formula & space group & case & method & remark & result & measured \\
\hline
cesium silver oxide CsAg$_{3}$O$_{2}$ & P-3m1 & +1.6% biaxial strain in the (0001) plane, other dimensions held & DFT (PBE) & - & mean NN distance 2.369 angstrom; minimum first-shell coordination distance d$_{min}$ of Cs 3.780 angstrom; d$_{max}$ from Cs to its first coordination shell 4.102 angstrom & - \\
Co$_{2}$NI & P3m1 & - & DFT (PBE) & doubtful & net magnetic moment μ 0.15 μB per atom & - \\
tantalum molybdenum nitride TaMoN$_{2}$ & C2/m & - & DFT (PBE) & - & V/N 10.5 Å³/atom & - \\
A-Gd$_{2}$O$_{3}$ & - & - & DFT (PBEsol) & doubtful & average electron effective mass 3.09 m_0 & - \\
TaTiGeSi$_{3}$ & C2 & -3.6% biaxial strain in the (100) plane & PET-OMAD-S (machine-learned potential) & - & elastic strain energy 44.88 meV/atom; average in-plane stress (σ$_{xx}$ + σ$_{yy}$)/2 (tensile > 0) -14.78 GPa & - \\
monoclinic NaOH & P2$_{1}$/m & - & DFT (PBE) & - & computed E$_{g}$^dir 2.852 eV & - \\
mercury telluride HgTe & F-43m & -1.6% uniaxial strain along [110] & Stillinger-Weber (force field) & - & V/N 33.5 Å³/atom & unstrained HgTe (F-43m): volume = 34.01 Å³/atom (diffraction) \\
rock-salt GeSe & Fm-3m & - & DFT (PBEsol) & - & computed E$_{gap}$ 0.00 eV & GeSe (orthorhombic): band gap = 1.2 eV (approximate value) \\
Mn6Co2CN & P4/mmm & - & DFT (PBE) & - & D(E) averaged from about 0.2 eV below to about 0.2 eV above E$_{F}$ 0.931 states/eV per atom; spin polarisation of the electronic states near the Fermi level -36.75 %; largest single-site spin moment (m$_{max}$) 2.577 μ_B & - \\
bismuth oxide BiO$_{2}$ & P4$_{2}$/mnm & +1.2% uniaxial strain along [001] & r2SCAN meta-GGA & - & D(E) averaged from about 0.2 eV below to about 0.2 eV above E$_{F}$ 0.354 states/eV per atom; elastic strain energy 1.014 meV/atom; stress along the uniaxial loading direction (positive for tension) 2.129 GPa & - \\
AuAg intermetallic & Pmmn & - & DFT (PBEsol) & - & mean NN distance 2.863 angstrom; lattice constant a 2.872 angstrom; b-axis lattice constant 4.045 angstrom; avg. NN distance at the Ag site (12 neighbors) 2.870 angstrom & - \\
HfSi$_{2}$O$_{6}$ & C2 & - & HSE03 & - & computed E$_{gap}$ 6.43 eV & - \\
ordered Mg$_{0.2}$Zn$_{0.8}$S & R3m & -1.2% uniaxial strain along [11-20] & DFT (PBEsol) & - & elastic strain energy 0.843 meV/atom; stress along the uniaxial loading direction (positive for tension) -1.040 GPa & - \\
CdZnS2 & P3m1 & +3% biaxial strain in the (10-10) plane & RPBE & - & computed E$_{g}$^dir 1.239 eV & - \\
MnAl & Pm-3m & - & optB86b-vdW & - & net magnetic moment μ 0.93 μB per atom & - \\
CdAlS2Cl & P2/m & at 4.5 GPa & r2SCAN meta-GGA & - & lattice constant a 4.129 angstrom; b-axis lattice constant 3.401 angstrom; c lattice constant 7.651 angstrom; ρ 3.766 g/cc; mean NN distance 2.407 angstrom; minimum first-shell coordination distance d$_{min}$ of S 2.290 angstrom & - \\